BaSr2Sn3O9 in P4/mmm; DFT (PBEsol); volume 13.6 Å³/atom
Zn4InFeO7 in P63/mmc; PBE+U; maximum spin magnetic moment on a single atom 4.320 Bohr magnetons
hcp Ni in P63/mmc; DFT-LDA; volume 10.0 Å³/atom [experiment: Ni (Fm-3m): volume = 10.94 Å³/atom (293 K, diffraction)]
PdCu7In4 in P-3m1, +1% uniaxial strain along [11-20], other dimensions held; WC; D(E) averaged from about 0.4 eV below to about 0.4 eV above EF 0.230 states/eV per atom
IrCuAl4 in P4/mmm; DFT (PBEsol); mass per unit volume 6.066 g/cc; average nearest-neighbour interatomic distance 2.535 angstrom; unit-cell parameter a 4.292 angstrom; lattice constant c 5.403 angstrom; mean distance between the iridium site and the 10 closest atoms 2.570 angstrom
ordered Bi2S1.5Te1.5 in C2/m, at 3 GPa; r2SCAN+D3(BJ); volume 28.9 Å³/atom
CuInBi in I4mm; rev-vdW-DF2; mass per unit volume 9.302 g/cc; average nearest-neighbour interatomic distance 2.914 angstrom; unit-cell parameter a 3.281 angstrom; lattice constant c 12.85 angstrom; mean distance between the bismuth site and the 13 closest atoms 3.327 angstrom
NbMoCo4 in F-43m; SevenNet-0 (machine-learned potential); volume 12.5 Å³/atom
InGaP2 in P3m1, +0.8% uniaxial strain along [0001]; GFN1-xTB (tight binding); ΔE vs. the undeformed cell 0.614 meV/atom; σ (uniaxial, tension positive) 1.015 GPa
CdAlGaS4 in I-4, -2% biaxial strain in the (110) plane; DFT (PBEsol); hole effective mass mh* harmonically averaged over directions 0.475 m₀; ΔE vs. the undeformed cell 4.919 meV/atom; mean in-plane normal stress in the tension-positive convention -1.691 GPa
ordered AgAlSe0.5S1.5 in C2; HSE06@PBE; calculated VBM–CBM gap 2.86 eV
AsF5 in I4/m, +1.6% biaxial strain in the (001) plane; SevenNet-0+D3(BJ) (machine-learned potential); ΔE vs. the undeformed cell 0.374 meV/atom; mean in-plane normal stress in the tension-positive convention 0.220 GPa